Task: estimate the MN12-SX result for Ag1 K1 O4 Zn3 (Cm).
Answer: calculated band gap 1.72 eV

Q: What does hybrid DFT (HSE06) give for wurtzite boron monophosphide (+3% strain along [11$\bar{2}$0], no Poisson relaxation)?
A: The calculated band gap is 1.49 eV.
In experiments on unstrained BP (zincblende, F-43m), the band gap is 2.1 eV (300 K).

Q: What does TASK give for Mg4 O5 V1 (I4/m) (remark: not the ground state; doubtful)?
A: The hole mass (harmonic mean over directions) is 2.670 m_e.

Task: estimate the DD-r2SCANH result for Na2HfCl2Br4 (C2/m) (on the lattice of In2HfCl2Br4).
Answer: calculated band gap 6.03 eV

Task: estimate the r2SCAN+rVV10 result for Cl1 I2 K1 Sn1 (P2$_{1}$/m).
Answer: bulk modulus 17 GPa

Q: What does DFT (r2SCAN) give for TiO (P-62m)?
A: The density of states within about 0.2 eV of the Fermi level is 0.110 states/eV per atom, the Drude plasma energy (mean over directions) is 1.932 eV, the Drude plasma energy (in the basal plane) is 1.929 eV, the Drude plasma energy (along c) is 1.939 eV, the resistivity times mean free path, ρλ (mean over directions) is 54.23 10⁻¹⁶ Ω m² and the resistivity times mean free path, ρλ (in the basal plane) is 52.46 10⁻¹⁶ Ω m².

Task: estimate the hybrid DFT (HSE06) result for Ga1 In2 Na3 O6 (P$\bar{3}$1m) (under uniaxial strain of -2% in the [0001] direction).
Answer: calculated band gap 3.91 eV

Task: estimate the r2SCAN+D3(BJ) result for strontium carbonate (Imm2).
Answer: calculated smallest direct gap 5.501 eV

Task: estimate the DFT (r2SCAN) result for Al2 Pb1 S4 (I422).
Answer: energy of formation -1.13 eV/atom

Task: estimate the GW (G0W0 from HSE06) result for Li1 Se2 Ta1 (P$\bar{6}$m2).
Answer: calculated smallest direct gap 2.143 eV

Task: estimate the DFT-PBEsol result for hexagonal diamond elemental silicon (P6$_{3}$/mmc) ((11$\bar{2}$0) in-plane biaxial strain of -2%) (remark: without LO-TO splitting).
Answer: top optical phonon 516 cm-1
In the lab, unstrained Si (4-layer polytype, P63/mmc) shows a highest zone-centre phonon of 516 cm⁻¹ (powder, Raman at room temperature).

Q: What does hybrid DFT (HSE06) give for Br6 K2 La1 Rb1 (R3) ((0001) in-plane biaxial strain of -1%)?
A: The calculated band gap is 5.79 eV.

Task: estimate the PBEsol+DMFT result for Ta2CrMn2V (C2/m).
Answer: largest lasting moment of a d shell in the paramagnet 0.720 μB, largest instantaneous moment of a d shell 2.135 μB and mass enhancement of the quasiparticles 1.540

Task: estimate the DFT (LDA) result for Pb4GeSn3 (Cmm2).
Answer: density of states within about 0.2 eV of the Fermi level 0.185 states/eV per atom

Task: estimate the DFT-PBEsol result for Ag1 Au2 Zn4 (R$\bar{3}$m) (at the lattice parameters of Au$_{2}$CuZn$_{4}$).
Answer: resistivity from phonons at 300 K (in the basal plane) 6.207 μΩ cm, resistivity from phonons at 300 K (along c) 11.12 μΩ cm, electron-phonon coupling constant λ 0.342 and electrons' mean free path at 300 K 16.36 nm

Task: estimate the DFT-PBEsol result for O8 Pb1 Rb2 Se2 (R$\bar{3}$m) (at the lattice parameters of K$_{2}$PbSe$_{2}$O$_{8}$) (remark: without LO-TO splitting).
Answer: top optical phonon 894 cm-1